Al1 C1 Ta2 (space group No. 160), lattice fixed to that of V₂AlC by vdW-DF3-opt2 -> theoretical E_gap 0.00 eV [lab value: unstrained Al1 C1 Ta2 (211 MAX phase, P63/mmc): band gap = 0 eV (a metal, no gap)]
TiNbMoZn (space group P4mm) by hybrid DFT (HSE06) -> volume 16.0 Å3/atom
ordered AlP₀.₇₅As₀.₂₅ (space group No. 115) by DFT (PBEsol) -> volume 21.1 Å3/atom
As3 Ga5 In1 Sb3 (space group No. 156), (0001)-plane biaxial strain: +1.6% by DFT (PBEsol) -> strain energy 5.118 meV/atom, mean in-plane stress σ∥ (positive = tensile) 1.849 GPa
Pt1 S1 Se3 Ti1 (space group No. 6), (100)-plane biaxial strain: -0.75% by r²SCAN+D3(BJ) (remark: without LO-TO splitting) -> maximum zone-center phonon frequency (no LO-TO splitting) 424 cm⁻¹
Ba2 La1 O6 Ru1 (space group No. 2), (100)-plane biaxial strain: +1% by DFT (r2SCAN) (remark: not the ground state) -> volume 15.8 Å3/atom [lab value: unstrained Ba2 La1 O6 Ru1 (P-1): volume = 15.59 Å³/atom (diffraction)]
W2SiGe (space group Cmmm), on the lattice of Ti2SiGe by DFT (r2SCAN) -> mean nearest-neighbor separation 2.589 angstrom, average distance from the W site to its 12 nearest neighbors 2.798 angstrom
Ga4 Hf1 Pt2 Zr1 (space group No. 38) by HISS -> volume 16.5 Å3/atom
ilmenite-type calcium stannate, uniaxially strained by -3% along [112̄0], zero transverse strain by rigid-ion Morse (force field) -> strain energy 9.541 meV/atom, stress along the uniaxial loading direction (positive for tension) -7.709 GPa
Ba3 O8 Sb2 (space group No. 166), lattice fixed to that of Ba₃As₂O₈ by DSH+SOC -> theoretical E_gap 6.38 eV
Cs2Mg2Si2O7 (space group P-31m) by LAK -> me* 0.40 m₀
Re1 Se1 Te1 (space group No. 156) by hybrid DFT (HSE06) -> theoretical E_gap 0.00 eV
Sc3Cu3SiGe2 (space group P-62m) by r²SCAN+D3(BJ) -> average DOS within approximately ±0.2 eV of the Fermi level 0.155 states/eV per atom
Si6 Ti1 V1 Zr1 (space group No. 8) by DFT (PBEsol) -> volume 14.2 Å3/atom
F6 Mg1 Rh1 (space group No. 148) by PET-OMat-S (machine-learned potential) -> lowest zone-center optical phonon frequency (negative if imaginary) 107.5 cm⁻¹
B1 Ir3 Na1 (space group No. 191) by hybrid DFT (HSE06) -> volume 14.0 Å3/atom